DFT results

PtSnS4, 2D slab, +1% equibiaxial in-plane strain
functional: GGA-PBE
EA: 4.88 eV

cubic PbCsF3
functional: WC
cell volume per atom: 22.7 Å³/atom
observed: volume 22.12 Å³/atom (diffraction)